Computed values

[BLYP] rhombohedral NaSn₂As₂ (R3̄m), biaxially strained by +0.5% in the (0001) plane: calculated electronic band gap = 0.00 eV; vs lab value: unstrained NaSn2As2 (R-3m): band gap 0 eV (a metal, no gap)
[PET-OMat-S (machine-learned potential)] hexagonal Nb₂CrCo₃ (P6₃/mmc) (remark: without LO-TO splitting): highest-frequency Γ mode without LO–TO splitting = 347 cm⁻¹